DFT results

We ran HSE06 on a 2D sheet of GaSe (2L, parallel, top-layer Se over bottom-layer Ga) and found that its calculated E_gap is 2.52 eV. When rutile GeO₂ is calculated with HSE06@PBE, the calculated E_gap is 2.96 eV. As measured, it has a band gap of 4.6 eV (rutile, single crystal, spectroscopic ellipsometry). We ran rev-vdW-DF2 on a 2D sheet of Si₃H (2L, parallel, top-layer H over bottom-layer Si) and found that its calculated E_gap is 0.88 eV. When MnFeW₂Si₄ (Pmm2, #25) ((1,1) superlattice) is calculated with PBEsol, the calculated E_gap is 0.00 eV. We ran r2SCAN+rVV10 on Co₃Ni (Imm2, #44) and found that its calculated E_gap is 0.00 eV. We ran HSE06@PBE on a 2D sheet of In₂SeS and found that its calculated E_gap is 2.50 eV. We ran BLYP on CsLuSeS (P2/m, #10) ((1,1) superlattice) and found that its calculated E_gap is 2.04 eV. When TaInSe₂ (P6̄m2, #187) is calculated with AM05, the calculated E_gap is 0.00 eV. When AgAlTe₂ (I4̄2d, #122) is calculated with rSCAN, the calculated E_gap is 1.64 eV. Experimentally, it has a band gap of 2.27 eV (chalcopyrite, 300 K). We ran HSE06@PBE on SnSiO₄ (P4̄2₁m, #113) and found that its calculated E_gap is 4.02 eV. We ran LDA on CeLaTa₂SeS (P4mm, #99) ((1,1) superlattice) and found that its calculated E_gap is 0.00 eV. When Rb₂NaAuO (P4/mmm, #123) is calculated with PBEsol, the calculated E_gap is 0.56 eV. When SnGe (R3̄m, #166) is calculated with PBEsol, the calculated E_gap is 0.00 eV. We ran r2SCAN on A-type Y₂O₃ (P3̄m1, #164) and found that its calculated E_gap is 4.74 eV. As measured, Y2O3 (Ia-3) has a band gap of 5.5 eV. We ran PBE+D3(BJ) on a 2D sheet of MoSTe and found that its calculated E_gap is 1.17 eV. We ran LDA on TiSnS₄ (P3m1, #156) and found that its calculated E_gap is 0.30 eV. We ran rSCAN on Si2N2O (Cmc21) and found that its calculated E_gap is 5.36 eV. When KLiTaNbO6 (R3) (1 + 1 superlattice) is calculated with r2SCAN+D3(BJ)-ATM, the calculated E_gap is 3.31 eV. When BaSrCl₄ (P4/mmm, #123) ((1,1) superlattice) is calculated with r2SCAN, the calculated E_gap is 5.69 eV. We ran HSE06@PBE on ferroelectric LiTaO₃ (R3c, #161) and found that its calculated E_gap is 5.66 eV. In the lab, LiTaO3 (R3c) shows a band gap of 4.8 eV. We ran revPBE on SiSe₂ (I4̄2d, #122) and found that its calculated E_gap is 2.54 eV. As measured, SiSe2 (phase not stated) has a band gap of 2.4 eV. When anatase TiO2 (I41/amd) is calculated with GW (G0W0 from PBEsol), the calculated E_gap is 3.74 eV. Experiment gives it a band gap of 3.2 eV (anatase). When KNbO3 (Amm2) is calculated with HSE06@PBE, the calculated E_gap is 4.02 eV. When a 2D sheet of SnS₂ (2L, parallel, top-layer S over bottom-layer Sn) is calculated with PBE+D3(BJ), the calculated E_gap is 1.36 eV. We ran HSE06 on K₂ClI (C2/m, #12) and found that its calculated E_gap is 5.14 eV. We ran LDA on Ta2MoWN4 (P-6m2) (1 + 1 superlattice) and found that its calculated E_gap is 0.00 eV. When Sr₂N (R3̄m, #166) is calculated with PBEsol, the calculated E_gap is 0.00 eV. When a 2D sheet of InGaSeTe is calculated with HSE06@PBE, the calculated E_gap is 1.03 eV. We ran rSCAN on HfZr3N4 (Cmmm) and found that its calculated E_gap is 0.00 eV. We ran HSE03 on a 2D sheet of CdCl₂ (bilayer, one layer rotated by 180°, Cl over deeper-lying Cl) and found that its calculated E_gap is 4.93 eV. We ran HSE06 on a 2D sheet of HgGeSe₂ (180°-twisted bilayer with Se in the hollow position) and found that its calculated E_gap is 0.00 eV. We ran r2SCAN0 on Ge4S2TeSe (Pm) (2 + 2 superlattice) and found that its calculated E_gap is 1.44 eV.